First-principles data

[HSE06@PBE] CdI2-type MgBr₂, -0.5% biaxial strain in the (0001) plane: computed band gap = 5.63 eV; vs experiment: unstrained MgBr2 (P-3m1): band gap = 8.2 eV
[GGA-PBEsol] InScYN₃ in P3m1: volume = 12.6 Å³/atom
[HSE06@PBE] HgCd₂MgTe₄ in Pm: computed smallest direct gap = 1.431 eV
[PET-OMAD-S (machine-learned potential)] nevskite (BiSe) (remark: doubtful: it includes the strain energy of another functional's geometry): formation energy = -0.32 eV/atom; vs experiment: formation enthalpy = -46.1 kJ/mol (298.15 K)
[SevenNet-0 (machine-learned potential)] Fe5Ni3 in C222: lowest optical phonon at the zone centre (negative if imaginary) = 95.13 cm⁻¹
[GGA-PBEsol] SnSi2Ge3 in P3m1, +1.6% uniaxial strain along [1-100]: lattice constant a = 4.098 Å, lattice constant c = 9.959 Å, density = 4.551 g/cm³, mean distance to the nearest neighbour = 2.456 Å, shortest distance from Ge to its first shell of neighbours = 2.393 Å, longest distance from Ge to its first shell of neighbours = 2.566 Å
[PET-OMAD-S (machine-learned potential)] WGeSi in Cmcm, -0.8% uniaxial strain along [100]: energy relative to the unstrained cell = 1.141 meV/atom, uniaxial stress, positive in tension = -3.254 GPa
[optB88-vdW] MnPt in P4/mmm, +0.5% biaxial strain in the (110) plane (remark: not the ground state): density of states within about 0.2 eV of the Fermi level = 0.504 states/eV per atom, mean Fermi velocity = 5.313 10⁵ m/s, spin polarisation near the Fermi level = -32.73 %, largest spin moment on one atom = 3.795 μB, energy relative to the unstrained cell = 0.572 meV/atom, mean in-plane stress, positive in tension = 1.207 GPa; vs experiment: unstrained MnPt (P4/mmm): ordered moment = 4.3 μB (for Mn, neutron diffraction)
[GGA-PBE] Sn₃PbBa₂O₉ in P4/mmm, +2% uniaxial strain along [100] (remark: doubtful): hole mass (harmonic mean over directions) = 1.158 m_e
[DFT-LDA] Nb₂TaPbO₆ in Amm2: volume = 12.4 Å³/atom
[LDA (VWN)] alpha-SnSe in Pnma, +2.25% uniaxial strain along [010]: computed band gap = 0.57 eV; vs experiment: unstrained SnSe (Pnma): band gap = 0.9 eV (indirect)
[PBE+D3(BJ)] PtZrS₄ in P2/m, -1.2% uniaxial strain along [010]: lattice constant a = 5.650 Å, lattice constant b = 3.564 Å, lattice constant c = 5.843 Å, density = 5.856 g/cm³, mean distance to the nearest neighbour = 2.447 Å, shortest distance from S to its first shell of neighbours = 2.414 Å
[r2SCAN meta-GGA] Al₃As₂Sb in Cm, +2% biaxial strain in the (001) plane: lattice constant a = 13.96 Å, lattice constant b = 4.218 Å, lattice constant c = 11.52 Å, density = 3.819 g/cm³, mean distance to the nearest neighbour = 2.510 Å, shortest distance from Sb to its first shell of neighbours = 2.645 Å
[GGA-PBEsol] SnCdLa₂O₆ in P2₁/c: volume = 14.1 Å³/atom
[MACE-MPA-0 (machine-learned potential)] Co₃Fe₅ in C2/m, +2.4% biaxial strain in the (001) plane, other dimensions held: energy relative to the unstrained cell = 19.13 meV/atom, mean in-plane stress, positive in tension = 10.35 GPa
[EAM (force field)] PbMg₂ in Fm3̄m, -1% uniaxial strain along [110]: volume = 30.6 Å³/atom; vs experiment: unstrained PbMg2 (Fm-3m): volume = 26.62 Å³/atom (diffraction)